DFT results

Q: What does RPBE give for a neutral S vacancy defect (VS) in ordered MgS0.5Se0.5 (C2/m) (under -2.4% of biaxial strain in the (11-20) plane ({110} on the underlying cubic axes), 72-atom cell, from the pure elements) (remark: doubtful: it includes the strain energy of another functional's geometry)?
A: The defect formation energy is 3.68 eV.

Task: estimate the LDA result for a (110) slab of CdTe (4.7 Å film).
Answer: ionization energy 5.62 eV
Experiment gives it an ionisation energy of 5.8 eV ((110) face).

Task: estimate the PBEsol result for a (001) film of MgZnO2 (about 11 Å thick, with Cu for the outermost Zn).
Answer: mean distance to the nearest neighbour 2.101 Å, height between the outermost atoms 8.608 Å and distance from a replaced site to the nearest atom of the rest of the film 2.118 Å

Task: estimate the PBEsol result for a (11-20) slab of CdSiAs2 (R3m) (6.1 Å film).
Answer: mean distance to the nearest neighbour 2.411 Å, distance between the film's outermost nuclei 4.973 Å and shortest distance between two atoms 2.308 Å

Q: What does PW91 give for Br substituting for S (site 2 of 4) in Mo3ReS4Se4 (Pm) (25% Br)?
A: The density of states within about 0.4 eV of the Fermi level is 0.204 states/eV per atom.

Q: What does r2SCAN give for a neutral O vacancy defect (VO) in cristobalite-type BAsO4 (30-atom cell)?
A: The largest shift of a host atom is 0.436 Å.

Q: What does optB88-vdW give for a neutral Se-on-S antisite defect (SeS) (site 2 of 2) in ordered ZnS0.5Se0.5 (R3m) (32-atom cell, from the pure elements)?
A: The defect formation energy is 0.54 eV.

Q: What does PET-MAD-S 1.6 (machine-learned potential) give for SnSi2CGe2 (Imm2) (remark: without LO-TO splitting)?
A: The top optical phonon is 764 cm-1.